Calculated properties

formula  symmetry  system  theory  remark  result  experiment
cubic RbCdF3  Pm-3m  -  DFT (PBEsol)  -  theoretical widest gap in the density of states around EF 3.019 eV; theoretical E_LUMO − E_HOMO 3.019 eV  -
Zr₂Ta₃Ge₄  P2₁/c  -  r2SCAN+SOC  -  electronic DOS in a window of about ±0.4 eV centered on the Fermi energy 0.349 states/eV per atom  -
yttrium orthoaluminate  Pmc2₁  (110) facet, 11.8-Å-thick slab  N12  -  ionisation energy 5.9 eV  -
Hf₃Pt₂PdZnIn₂  Amm2  -  SevenNet-l3i5 (machine-learned potential)  -  minimum optical phonon frequency ω_min at the Γ point (imaginary modes negative) 45.23 1/cm  -
half-Heusler HfRhAs  F-43m  -  PET-MAD-S 1.6 (machine-learned potential)  -  longitudinal wave velocity of the polycrystalline aggregate 4.569 km s⁻¹; shear sound speed (polycrystalline) 2.274 km s⁻¹; Debye temperature ΘD from the average sound velocity 287.3 K  -
TaCo₆Si₆  P6/mmm  (10-11) facet, 3.6-Å-thick slab  PET-OMat-S (machine-learned potential)  -  specific surface energy 1.8 J/m^2  -
chalcopyrite silver indium diselenide  -  Co_In, 1 of 8 replaced  BLYP  doubtful: the moment doesn't fit the electron count, so bands are partly filled on this k-mesh  total magnetization of the cell 2.904 μB; maximum local spin moment 2.117 μB  -
CsNa₂H₂F  Immm  (010) facet, 6.9-Å-thick slab  PET-MAD-S 1.6 (machine-learned potential)  -  specific surface energy 0.3 J/m^2  -
ordered Mg₀.₂Hg₀.₈S₀.₂Te₀.₈  I-4m2  (100) facet, 9.1-Å-thick slab  DFT (r2SCAN)  -  ionisation energy 5.4 eV  -
In6AlPSb6  P1  Pb substituting for In (site 3 of 3), 1 in 12  DFT (r2SCAN)  doubtful  energy of substitution 1.1 eV  -
YCuAl₂  C2/m  neutral v_Cu (site 1 of 2), supercell size: 36 atoms, reference: pure elements  MACE-MPA-0 (machine-learned potential)  -  energy of formation 1.7 eV  -
YbIn3  Pm-3m  (111) surface, 7.9 Å film  r2SCAN+SOC  -  work function φ 3.8 eV  -
RbAlS2  Ama2  (110) surface, 10.5 Å film  DFT (r2SCAN)  -  ionisation energy 5.6 eV  -
ScNbFeSiGe  Cm  -  hybrid DFT (HSE06)  -  electronic DOS in a window of about ±0.4 eV centered on the Fermi energy 0.487 states/eV per atom  -
aluminum nitride  R3m  neutral v_N (site 1 of 5), 70-atom supercell, N-rich conditions  DFT (PBEsol)  -  energy of formation 5.9 eV  -
Ni₃Si₄  C2/m  (001) facet, 17.9-Å-thick slab  MS-PBEl  -  work function φ 4.4 eV  -
Mg₂CuInS₄  I-42m  (100) facet, 14.0-Å-thick slab  HSEsol  -  theoretical direct band gap 2.407 eV  -
trirutile-type magnesium tantalate  -  Mo_Mg, 1 of 4 replaced  PBEsol+DMFT  -  max. long-lived d moment (PM state) 1.893 μB; maximum equal-time d-shell moment 2.213 μB  -
Y4Ga3Au  Cm  -  hybrid DFT (HSE06)  doubtful: the cell and its end members may not have kept one structure  ΔE_mix vs. Cmcm YGa and Cmcm YAu 37.77 meV/atom  -
Hf₃Fe₂Cu  P4/mmm  (110) facet, 4.4-Å-thick slab  DFT (PBEsol)  -  specific surface energy 2.0 J/m^2  -
Ba₂Ca₂Bi₂S  Fmmm  -  DFT (r2SCAN)  doubtful  reciprocal of the direction-averaged inverse hole effective mass 0.246 m_e  -
HoAu₂  I4/mmm  -  PET-OMat-S (machine-learned potential)  -  average volume per atom 21 A^3/atom  volume 20.15 Å³/atom (diffraction)
uranium diantimonide  P4/nmm  Sn_Sb (8-fold site), 1 of 16 replaced  DFT (PBEsol)  -  electronic DOS in a window of about ±0.4 eV centered on the Fermi energy 2.172 states/eV per atom; total magnetization of the cell 0.000 μB; maximum local spin moment 1.767 μB  -
lanthanum tantalate  I4₁/a  (001) facet, 5.7-Å-thick slab  vdW-DF2  -  specific surface energy 0.8 J/m^2  -
ScPtCu  I4mm  (100) facet, 5.0-Å-thick slab  hybrid DFT (HSE06)  doubtful  work function φ 3.7 eV  -
perovskite InCrO₃  -  (100) facet, 8.0-Å-thick slab  HISS  not the ground state  theoretical VBM–CBM gap 3.1 eV  -
Sc₂RhIn₈  P4/mmm  neutral v_In (site 3 of 3), supercell size: 33 atoms, reference: pure elements  MS-B86bl  doubtful: it includes the strain energy of another functional's geometry  energy of formation 1.2 eV  -
MoWRu4Ni4  Amm2  -  DFT (LDA)  -  theoretical VBM–CBM gap 0.0 eV  -
NaScS2  R-3m  (11-20) surface, 3.7 Å film  DFT (LDA)  -  E_vac − E_CBM 3.4 eV  -
ordered Ge₀.₇₅Si₀.₂₅C  Cm  -  MACE-MPA-0 (machine-learned potential)  -  average volume per atom 12 A^3/atom  -
Ga₃As₂Sb  Cmc2₁  -  hybrid DFT (HSE06)  -  theoretical direct band gap 0.749 eV  -
RbMn3Cr2S8  C2/m  -  SevenNet-l3i5 (machine-learned potential)  -  G_VRH 24.76 GPa; Hill-averaged Young's modulus 47.73 GPa; maximum zone-centre phonon frequency ω_max of the modelled cell 321.8 1/cm; ΔE_mix vs. C2/m RbCr₅S₈ and C2/m RbMn₅S₈ 5.058 meV/atom; Poisson's ratio νH in the Hill approximation -0.036; longitudinal wave velocity of the polycrystalline aggregate 3.501 km s⁻¹  -